Calculated properties

Within DFT-r2SCAN, Re₇Si₆U₄ (Im-3m) is found to have a unit-cell edge length a of 8.215 Å. In the lab, it shows a = 8.224 Å (diffraction).
Vanadium replacing W in AlO₄W (C2/m) (substituted fraction x = 1/6) was studied in DFT-HSE06, where its unit-cell edge length a equals 9.049 Å, its lattice constant b equals 5.744 Å, its lattice parameter c equals 4.527 Å, its average distance from the impurity site to the 6 nearest atoms equals 1.947 Å and its per-atom volume change ΔV/V0 equals -0.444 %.